Calculated properties

AlNb2C MAX phase was studied in PBE, where its density of states within about 0.4 eV of the Fermi level equals 0.384 states/eV per atom.
Within r2SCAN, a free-standing 2D crystal of molybdenum ditelluride (bilayer, parallel stacking, Te over Te) is found to have an ionization energy of 4.99 eV.
Within PBEsol, Pb2TlKI6 [No. 12] (superlattice with a 2 + 2 repeat) is found to have a mean electron mass of 0.36 m_e.
InCuCo [No. 156] was studied in SevenNet-0 (machine-learned potential), where its bulk modulus equals 138 GPa.
Mn2CuCoSnGe [P-6m2] (1 + 1 superlattice) was studied in PET-OMat-S (machine-learned potential), where its energy of formation equals 0.00 eV/atom.
Within PBE, AuLiMg2 [No. 225] (superlattice with a 1 + 1 repeat) is found to have a density of states within about 0.4 eV of the Fermi level of 0.330 states/eV per atom.
Within LDA, a sheet of BN (two layers, parallel, N over B) (remark: doubtful) is found to have an ionization energy of 6.04 eV.
Within PBE+D3(BJ), HfZrTaNbS8 [Pm] (2 + 2 superlattice) is found to have an energy of formation of -1.38 eV/atom.
Within PET-OMat-S (machine-learned potential), a sheet of CuAl2S4 (remark: doubtful: it includes the strain energy of another functional's geometry) is found to have an energy of formation of -0.73 eV/atom.
GaInPAs [No. 115] (superlattice with a 2 + 2 repeat) was studied in r2SCAN, where its hole mass (harmonic mean over directions) equals 0.140 m_e, its shear modulus (Hill average) equals 39.58 GPa, its Young's modulus (Hill average) equals 99.96 GPa, its elastic constant C11 equals 130.4 GPa, its elastic constant C12 equals 26.67 GPa and its elastic constant C13 equals 52.16 GPa.
Within PET-MAD-S 1.6 (machine-learned potential), InGaAl2As3Sb [P21] (2 + 2 superlattice) is found to have an energy of formation of -0.42 eV/atom.
WCs2Br3Cl3 [No. 160] (superlattice with a 1 + 1 repeat) was studied in MACE-MPA-0 (machine-learned potential), where its elastic Debye temperature equals 96.81 K.
Within PET-OMat-S (machine-learned potential), Co4Mn2TiSb [P4/nmm] (2 + 2 superlattice) is found to have a bulk modulus of 151 GPa.
Within PBEsol, B1 hafnium carbide is found to have a volume of 12.2 Å³/atom.
Zn2PI [No. 160] was studied in PBEsol, where its volume equals 25.1 Å³/atom.
A free-standing 2D crystal of Bi2Se2Te (bilayer, parallel stacking, Se over Se) was studied in SevenNet-l3i5+D3(BJ) (machine-learned potential), where its binding energy of the two layers equals 0.216 J/m².
Within PBE, Au3RbPBr [No. 156] is found to have an energy of formation of -0.36 eV/atom.
Within rVV10, Nb2MoWS2Se6 [Pmm2] (1 + 1 superlattice) is found to have a volume of 21.5 Å³/atom.
Within r2SCAN+D3(BJ), a free-standing 2D crystal of gallium selenide (bilayer, parallel stacking, Se over Se) is found to have an ionization energy of 5.87 eV.
A free-standing 2D crystal of GeBiSbTe4 (bilayer, parallel stacking, Te over Ge) was studied in LDA (remark: doubtful), where its ionization energy equals 5.46 eV.
Pb5SnS6 [C2/m] was studied in PET-OMat-S (machine-learned potential), where its energy of formation equals -0.53 eV/atom.
Within mBJ, PtTiSi [No. 216] is found to have a hole mass (harmonic mean over directions) of 0.748 m_e.
Measurements on YTaO4 (P2/c) find a formation enthalpy of -2067 kJ/mol, or -3.571 eV/atom (M' monoclinic, powder, 298 K, oxide melt solution calorimetry with literature oxide enthalpies). M'-YTaO4 [P2/c] was studied in MACE-MPA-0 (machine-learned potential), where its energy of formation equals -3.43 eV/atom.
Within PBEsol, Hg4CdMgSe6 [No. 5] (superlattice with a 1 + 1 repeat) is found to have a density of 7.862 g/cm³, a mean distance to the nearest neighbour of 2.548 Å, a lattice constant a of 7.214 Å, a lattice constant b of 4.239 Å, a lattice constant c of 19.58 Å and a β of the conventional cell of 94.60 °.
TiHfCO [No. 160] was studied in r2SCAN, where its density of states within about 0.4 eV of the Fermi level equals 0.356 states/eV per atom.
Within PBEsol+U, FeMgS2O8 [No. 38] (superlattice with a 2 + 2 repeat) is found to have a largest spin moment on one atom of 3.734 μB.
A sheet of WSeTe was studied in r2SCAN+rVV10, where its calculated band gap equals 1.39 eV.
Hf2LaKO6 [No. 25] was studied in r2SCAN (remark: doubtful: it includes the strain energy of another functional's geometry), where its energy of formation equals -3.54 eV/atom.
TiZrCl2F2 [No. 164] (superlattice with a 2 + 2 repeat) was studied in SevenNet-l3i5 (machine-learned potential), where its energy of formation equals -1.92 eV/atom.
ZnPbCdMgTe4 [No. 8] (superlattice with a 2 + 2 repeat) was studied in PBE, where its energy of formation equals -0.47 eV/atom.
AlMgIr2Y2 [No. 51] (superlattice with a 1 + 1 repeat) was studied in PBEsol, where its density equals 9.152 g/cm³, its mean distance to the nearest neighbour equals 2.755 Å, its lattice constant a equals 5.389 Å, its lattice constant b equals 5.703 Å, its lattice constant c equals 7.245 Å and its mean distance from Al to its 6 nearest neighbours equals 2.645 Å.
In2EuSiGe [No. 99] (superlattice with a 1 + 1 repeat) was studied in PBEsol, where its energy of formation equals -0.09 eV/atom.